orthorhombic Mo2 Ta3 W3 in Immm, uniaxial strain ε = +2.4% along [001]
functional: DFT (PBEsol)
calculated band gap: 0.00 eV

L10 FeNi in P4/mmm, at p = 2 GPa
functional: DFT (r2SCAN)
atomic volume: 11.0 Å³/atom
measured: FeNi (P4/mmm) at ambient pressure: volume = 11.49 Å³/atom (diffraction)

trigonal Hf3 S4 Te2 in P-3m1
functional: r2SCAN+rVV10
remark: doubtful: it includes the strain energy of another functional's geometry
ΔH_f: -1.56 eV atom⁻¹

tetragonal Cu2 Ir4 Ti1 Zr1 in P4/mmm, at p = 2 GPa
functional: DFT (r2SCAN)
atomic volume: 14.3 Å³/atom

Ba4AlInSn2P2 in Pm
functional: DFT (PBEsol)
density: 4.782 g/cm³
mean NN distance: 2.750 Å
cell length a: 7.945 Å
lattice parameter b: 4.635 Å
unit-cell edge length c: 9.733 Å
lattice angle β of the conventional cell: 106.4 degrees

Ba2BiTaO6 in C2/m, -1.5% uniaxial strain along [010]
functional: DFT (r2SCAN)
atomic volume: 15.7 Å³/atom

AgNiI4 in C2, +4.5% shear strain between [010] and [100]
functional: WC
calculated band gap: 0.00 eV

orthorhombic Ag1 Al1 Mg2 S4 in Fmm2
functional: DFT (LDA)
calculated band gap: 2.34 eV

rhombohedral WB2 (tungsten diboride) in R-3m
functional: DFT (LDA)
electronic density of states near the Fermi level (within about 0.2 eV): 0.294 states/eV per atom

tetragonal Al1 K1 Se2 in I4/mcm
functional: DFT (r2SCAN)
CBM effective mass: 0.24 mₑ

monoclinic Hg5 S2 Se1 Te2 in C2/m
functional: EV93
electronic density of states near the Fermi level (within about 0.2 eV): 0.391 states/eV per atom

orthorhombic Ag2 V1 in Immm
functional: optB88-vdW
remark: not the ground state; doubtful: it includes the strain energy of another functional's geometry
ΔH_f: 0.41 eV atom⁻¹